Computed values

Compound  Space group  Case  Method  Remark  Result  experimental value
CuAuY2Sb4  P-4m2  neutral gold antisite on the antimony site (AuSb) (site 3 of 3), 32-atom cell  PW91  -  density of states within about 0.4 eV of the Fermi level 0.317 states/eV per atom  -
GeSiO4 (010)  Cmmm  6.2 Å film  PBE0@PBE  -  calculated band gap 4.97 eV  -
GaSc3In2N6  Cm  -  MACE-MPA-0 (machine-learned potential)  -  elastic Debye temperature 431.5 K  -
Sb3AsSe3  R3m  neutral Se-on-Sb antisite, 28-atom cell  PBEsol  -  mean outward shift of the defect site's first shell of neighbours 0.088 Å; largest shift of a host atom 0.250 Å  -
α-nickel monosulfide  -  -  PBEsol  doubtful  mean Fermi velocity 3.549 10⁵ m/s  -
ZrHfBaCaO6  Pm  -  PBEsol  -  mean electron mass 0.64 electron masses  -
As4P  Cm  neutral arsenic vacancy (VAs) (site 3 of 8), 30-atom cell  PBE  -  density of states within about 0.4 eV of the Fermi level 0.256 states/eV per atom  -
copper diphosphide (CuP2)  P21/c  (001) face, 13.9 Å film  PBE  -  surface energy 1.13 J/m²  -
ZrTiPt2Si2  Pmn21  Sn substituting for Si (next to 4 Pt, 3 Ti and 2 Zr), 1 in 8  r2SCAN  -  lattice constant a 3.907 Å; lattice constant b 6.553 Å; lattice constant c 7.521 Å; mean distance from the doped site to its 9 nearest neighbours 2.758 Å; change in volume per atom 2.874 %  -
quicklime (CaO)  -  (110) face, 6.8 Å film  PBE  -  ionization potential 3.72 eV  -
rhombohedral BFO  -  cobalt atom occupying an iron lattice site (CoFe), 1 in 6  r2SCAN+rVV10  -  net spin moment of the cell 1 μB; largest spin moment on one atom 3.745 μB  -
TaWS4  Cm  sheet, 1 layer  vdW-DF-cx  doubtful: it includes the strain energy of another functional's geometry  energy of formation -1.06 eV per atom  -
Si2CGe  R3m  (11-20) surface, 5.3 Å film  PBE+D3(BJ)  -  density of states within about 0.2 eV of the Fermi level 0.514 states/eV per atom  -
Cu2Au (11-20)  P-3m1  5.4 Å film  PBE  -  surface energy 1.17 J/m²  -
Ti2SnSiO8  I-4m2  -  PBEsol  doubtful  mean electron mass 1.09 electron masses  -
Ga2InScN4  Pm  -  HSE06  -  calculated band gap 2.74 eV  -
GaNi2CeAs (100)  I4mm  4.1 Å film  PBEsol  -  calculated band gap 0.00 eV  -
HfZr7N8  C2/m  -  PBE  -  energy of formation -1.73 eV per atom  -
B1 rubidium fluoride (001)  -  17.2 Å film  PBE  -  ionization potential 5.68 eV  -
Al3CuNiPt  R3m  germanium atom occupying a nickel lattice site (GeNi), 1 in 4  MACE-MPA-0 (machine-learned potential)  -  substitution energy -0.78 eV  -
Zn2CaSb2 (11-20)  P-3m1  4.4 Å film  LDA  -  electron affinity 3.56 eV  -
2H-tantalum(IV) sulfide  P63/mmc  free-standing 2D crystal, 1 layer  PBE+D3(BJ)  -  work function 5.89 eV  TaS2 (P63/mmc): work function 5.6 eV
MnPS3  C2/m  sheet, 1 layer  optB88-vdW  not the ground state  largest spin moment on one atom 4.471 μB  -
monoclinic KO3Cl  -  neutral oxygen vacancy (VO) (2-fold site), 40-atom cell, from the pure elements  MACE-MPA-0 (machine-learned potential)  -  defect formation energy 1.22 eV  -